Calculated properties

Crystal, Space group, Case, Functional, Remark, Result, experimental value
NbSnSeS3, Pm, "sheet, 1 layer", LDA, doubtful: it includes the strain energy of another functional's geometry, cleavage energy E_cl 0.29 J/m², -
tetragonal Ti2ReB2, P4/mbm, "neutral interstitial boron, 30 atoms per supercell, pure elements as reference", PBEsol, -, E_f 2.46 eV, -
rock-salt scandium monosulphide(001) surface, Fm-3m, 15.4 Å thin film, PBE, -, DOS near E_F (about ±0.2 eV) 0.461 states/eV per atom, -
trigonal Sc2Ge2Se2S3, P3m1, -, LDA (VWN), doubtful: it includes the strain energy of another functional's geometry, alloy formation enthalpy from the P-3m1 parent compounds Sc2Ge2Se5 and Sc2Ge2S5 11.47 meV/atom, -
rhombohedral B2NP(11-20) surface, R3m, 7.3 Å thin film, PBE, -, VBM depth below vacuum 5.05 eV, -
tetragonal ZrGa3(100) surface, I4/mmm, 7.8 Å thin film, PBE, -, surface energy per unit area 1.45 J/m², -
orthorhombic WMoO6, Amm2, -, HSE06@PBE, -, computed E_g 1.81 eV, -
GaAl2As3, -, "(100) film, ~8 Å slab cut parallel to {110} of the cubic parent structure, with Sb occupying the outermost As sites", revPBE, -, electron affinity (EA) 3.93 eV, -
monoclinic In3GaSe4, P21/m, "sheet, 2-layer-thick film", PBEsol+D3, -, electron affinity (EA) 4.58 eV, -
tetragonal SnSi2CGe2(100) surface, I-4m2, 3.7 Å thin film, PBEsol, -, surface energy per unit area 0.64 J/m², -
orthorhombic iron(III) oxychloride, Pmmn, "sheet, 1-layer", rev-vdW-DF2, not the ground state, DOS near E_F (about ±0.2 eV) 1.026 states/eV per atom; spin polarization P close to the Fermi level -46.38 %; highest spin magnetic moment among all atomic sites 3.361 μ_B, -
AlN, F-43m, "(110) surface, 10.8 Å film", RPBE, -, VBM depth below vacuum 5.53 eV, "AlN (P63mc): ionisation energy = 9.5 eV (air-exposed epitaxial film, unchanged after sputter and anneal, synchrotron ARUPS)"
P, Cmce, "neutral P interstitial, 48-atom cell, from the pure elements", CHGNet 0.3.0 (machine-learned potential), doubtful: it includes the strain energy of another functional's geometry, E_f 0.90 eV, -
CuPt-ordered In2AsSb(11-20) surface, R3m, 4.5 Å thin film, PBEsol, -, mean nearest-neighbor separation 2.647 angstrom; separation of the film's two opposite outermost atomic planes 3.096 angstrom; smallest interatomic separation 2.594 angstrom, -
alpha-tin(II) oxide, P4/nmm, -, SevenNet-0 (machine-learned potential), doubtful: it includes the strain energy of another functional's geometry, E_form -1.31 eV atom⁻¹, formation enthalpy = -285.8 kJ/mol (romarchite)
orthorhombic NbMoPd2Si2, Pmn21, "neutral silicon on the niobium site, supercell of 24 atoms", PBE, -, mean radial shift ⟨Δr⟩ of the defect's first neighbours (negative if inward) -0.012 angstrom; largest displacement magnitude among host-lattice atoms 0.161 angstrom, -
MnFe2, Fmmm, "(001) surface, 12.1 Å film", PBE, -, net spin moment 1.78 μB/atom, -
monoclinic Li3Al2GaO6, C2/m, -, revPBE, -, electron effective mass 0.49 m_e, -
rhombohedral GaAlN2(11-20) surface, R-3m, 4.4 Å thin film, PBEsol, -, work function Φ 4.66 eV, -
orthorhombic Hf2Mo2CN, Cmmm, -, PBEsol, -, volume per atom 13.7 Å3/atom, -
tetragonal Sc2PBr3, P4/mmm, -, PBE, -, lattice constant a 5.381 angstrom; c-axis length 5.322 angstrom, -
monoclinic HfSn2GeSi2N8, Pm, -, PBE0@PBE, -, computed E_g 3.39 eV, -
tetragonal BSbO4(110) surface, I41/amd, 4.4 Å thin film, HSE06@PBE, -, "computed direct gap E_g,dir 3.243 eV", -
monoclinic Sn2SSe3, Pc, -, r²SCAN+D3(BJ), -, m_h* (harmonic average over directions) 1.312 m_e, -
tetragonal YSc2InN4(100) surface, I-4m2, 6.9 Å thin film, PET-MAD-S 1.6 (machine-learned potential), -, surface energy per unit area 1.17 J/m², -
monoclinic NbW2CN2, Cm, "tantalum-on-niobium substitution, 25% Ta doping", LAK, -, DOS near E_F (about ±0.4 eV) 0.267 states/eV per atom, -
muriate of potash(110) surface, -, 11.0 Å thin film, rSCAN, -, electron affinity (EA) 1.05 eV, KCl (Fm-3m): electron affinity = 0.6 eV (published photoelectric threshold minus luminescence-excitation gap)
PbFCl-type barium hydride chloride(100) surface, -, 11.1 Å thin film, HSE06, -, electron affinity (EA) 1.05 eV, -
triclinic Pb2Al3GaO8, P1, -, LDA, -, E_form -2.54 eV atom⁻¹, -
trigonal CdPbSeTe(11-20) surface, P3m1, 6.9 Å thin film, PBEsol, -, surface energy per unit area 0.19 J/m², -
Ti3VO8, Cm, -, PBE, -, compression modulus 171 GPa, -
rhombohedral K4CdAs2, R-3m, -, r²SCAN, -, volume per atom 38.4 Å3/atom, volume = 38.42 Å³/atom (diffraction)